Computed values

At the PBEsol level, ZrGe (Cmcm) (biaxial ε<sub>∥</sub> = -1.5%, (001) plane) shows a density of states within about 0.2 eV of the Fermi level of 0.324 states/eV per atom, a mean Fermi velocity of 4.328 10⁵ m/s, an energy relative to the unstrained cell of 6.253 meV/atom and a mean in-plane stress, positive in tension of -3.679 GPa. According to PBE0, CeRb<sub>2</sub>CsCl<sub>6</sub> (R3) has a net magnetic moment of 0.10 μB/atom. According to LDA, La3AsP (C2/m) has a density of states within about 0.4 eV of the Fermi level of 0.898 states/eV per atom. According to r2SCAN+SOC, V<sub>2</sub>CAl (R-3m) has a formation energy of -0.52 eV/atom. Experiment gives V2CAl (P63/mmc) a formation enthalpy of -188.3 kJ/mol (298 K, from measured equilibrium temperature). At the r2SCAN+SOC level, ZnCuRhMg (Pmmm) shows a volume of 13.7 Å³/atom. At the mBEEF level, RhInNa<sub>2</sub>Cl<sub>6</sub> (R3) shows a computed band gap of 1.82 eV. According to OFR2, L12 Ir<sub>3</sub>Ti (under biaxial strain of +2% in the (001) plane, other dimensions fixed) has a computed band gap of 0.00 eV. At the r2SCAN level, Sn<sub>3</sub>Os<sub>2</sub>FeNb<sub>3</sub>Li<sub>3</sub> (Imm2) shows a formation energy of -0.28 eV/atom. According to r2SCAN, PbGe<sub>2</sub>Si<sub>5</sub> (Cm) has a mean distance from the Ge site to its 4 nearest neighbours of 2.458 Å. At the HSE06 level, Zn<sub>2</sub>La<sub>2</sub>PSbO<sub>2</sub> (P4mm) (uniaxial [100] strain of +3%) shows a computed smallest direct gap of 0.565 eV. At the PBEsol level, MgBaS<sub>2</sub>O<sub>8</sub> (R-3) shows a bulk modulus of 55 GPa. According to HSE06, NaAcPb2Se2S2 (Imm2) has a computed band gap of 1.37 eV. At the PBEsol level, Cd<sub>5</sub>OS<sub>4</sub> (I-4m2) shows a volume of 22.6 Å³/atom. At the optPBE-vdW level, ZnRhTi<sub>2</sub> (Fm-3m) shows a formation energy of -0.41 eV/atom. At the PBEsol level, Ga<sub>2</sub>SeS<sub>3</sub> (P1) shows a highest zone-centre vibration of the computed cell of 378.0 cm⁻¹ and an energy of mixing from GaSe2 and GaS2 in the P1 structure of -18.67 meV/atom. At the LAK level, LaAgSe2 (P2/m) (remark: doubtful: it includes the strain energy of another functional's geometry) shows a formation energy of -1.48 eV/atom.